DFT results

According to r2SCAN, hexagonal lithium peroxide has an a of 3.105 Å, a lattice parameter c of 7.580 Å, a mass density of 2.408 g/cm^3, an average nearest-neighbor distance of 1.786 Å, a minimum first-shell distance around O of 1.537 Å and a first-shell O bond distance (max.) of 1.537 Å. Experimentally, it has a = 3.142, c = 7.65 Å (experimental geometry quoted from Föppl) and a density of 2.31 g/cm³.